{"formula": "Ce3HfO8", "sg": "#123", "xc": "r2SCAN", "volume [Å³/atom]": 12.7}
{"formula": "Al2PAs", "sg": "#9", "xc": "PBEsol", "volume [Å³/atom]": 21.6}
{"formula": "cubic CaMnO3", "xc": "PET-OMat-S (machine-learned potential)", "volume [Å³/atom]": 11.0}
{"formula": "NdNiO3", "sg": "Pm-3m", "xc": "PET-OMat-S (machine-learned potential)", "remark": "not the ground state", "volume [Å³/atom]": 11.2, "observed": "NdNiO3 (Pnma): volume 11.03 Å³/atom (diffraction)"}
{"formula": "2H-GaP", "case": "+1.6% uniaxial strain parallel to [11-20]", "xc": "PBE", "volume [Å³/atom]": 21.5, "observed": "unstrained GaP (F-43m): volume 20.24 Å³/atom (diffraction)"}
{"formula": "Ti2BiAlO6", "sg": "P4/mmm", "xc": "PBEsol", "volume [Å³/atom]": 11.7}
{"formula": "Na2ThF6", "sg": "#189", "xc": "r2SCAN", "volume [Å³/atom]": 13.0}
{"formula": "PtHg2", "sg": "#123", "xc": "PET-MAD-S 1.6 (machine-learned potential)", "volume [Å³/atom]": 22.3, "observed": "volume 21.33 Å³/atom (diffraction)"}
{"formula": "MnFeCoNi5", "sg": "#25", "case": "biaxial ε∥ = -0.5%, (001) plane", "xc": "MACE-MPA-0 (machine-learned potential)", "volume [Å³/atom]": 11.3}
{"formula": "Li3SbO4", "sg": "I4/mmm", "case": "+2.4% biaxial strain in the (001) plane", "xc": "vdW-DF-cx", "volume [Å³/atom]": 9.9, "observed": "unstrained Li3SbO4 (P2/c): volume 9.49 Å³/atom (293 K, diffraction)"}
{"formula": "Ti2Ni2GeSi3", "sg": "Pm", "case": "+1% uniaxial strain along [100]", "xc": "PBE", "volume [Å³/atom]": 14.1}
{"formula": "Sc2Nb2AuCu", "sg": "#8", "case": "biaxial ε∥ = +0.75%, (001) plane", "xc": "PBEsol", "volume [Å³/atom]": 17.8}